- MgZnO2 (P2/m, monoclinic), neutral F in an interstitial position, 32 atoms per supercell, pure elements as reference: BLYP (remark: doubtful: it includes the strain energy of another functional's geometry) defect formation energy 3.12 eV
- Hg2Zn4S5Se (P3m1, trigonal): r²SCAN lattice constant a 3.943 Å, lattice constant c 19.71 Å
- RbWBr6 (R-3m, rhombohedral): LDA (remark: doubtful: a missing or small moment may come from starting with too little spin, or none) computed band gap 0.00 eV
- Ta3TiMo2Pt2 (I4mm, tetragonal): EAM (force field) volume 16.9 Å³ per atom
- Mg3NiPd2Ga3 (P-62m, hexagonal): r2SCAN+rVV10 (remark: doubtful: it includes the strain energy of another functional's geometry) energy of mixing from MgPdGa and MgNiGa in the P-62m structure -20.91 meV/atom
- ZrCoZn4 (Pmma, orthorhombic), neutral Zn-on-Co antisite, supercell size: 24 atoms: r²SCAN mean outward shift of the defect site's first shell of neighbours 0.073 Å, largest shift of a host atom 0.200 Å
- Ca4LaSe5 (I4/mmm), (001) surface, 14.8 Å film: r²SCAN density of states within about 0.2 eV of the Fermi level 0.163 states/eV per atom
- AgCu5P (P4/mmm, tetragonal): r2SCAN+D3(BJ)-ATM density of states within about 0.4 eV of the Fermi level 0.321 states/eV per atom
- NiSO4 (Cmcm, orthorhombic): DD-PBE0 (remark: not the ground state) computed widest gap near the Fermi level 5.259 eV, computed gap between filled and empty levels 5.259 eV, largest spin moment on one atom 1.772 μB [measured: ordered moment = 2.1 μB (CrVO4 type, for Ni, neutron diffraction)]
- Cu2ZnSnSe4 (I-42m), Al substituting for Cu, 1 in 8: r²SCAN computed widest gap near the Fermi level 0.458 eV, computed gap between filled and empty levels 0.000 eV [measured: undoped Cu2ZnSnSe4 (tetragonal (kesterite or stannite), I-4): band gap = 0.95 eV (300 K, spectroscopic ellipsometry)]
- CaGeO3 wollastonite (P-1, triclinic): MACE-MPA-0 (machine-learned potential) energy of formation -2.49 eV per atom [measured: formation enthalpy = -1280 kJ/mol (298 K, thermochemical tables)]
- KPrS2 (R-3m, rhombohedral): r²SCAN density of states within about 0.4 eV of the Fermi level 0.659 states/eV per atom, spin polarisation near the Fermi level 100 %, largest spin moment on one atom 1.902 μB
- NiAs-type AlP (P6_3/mmc, hexagonal), O on the P site, sublattice concentration 1/24: r²SCAN lattice constant a 3.567 Å, lattice constant c 5.756 Å, change in volume per atom -0.469 %
- Al6As5N (P31m, trigonal): SG4 energy of formation -0.44 eV per atom
- MoNi9Ga2 (P4/mmm, tetragonal), neutral Mo vacancy, 48 atoms per supercell, pure elements as reference: GGA-PBEsol defect formation energy 2.07 eV
- ZrGaSe (P4/nmm), S substituting for Se, 1 in 8: HSE06 density of states within about 0.4 eV of the Fermi level 0.327 states/eV per atom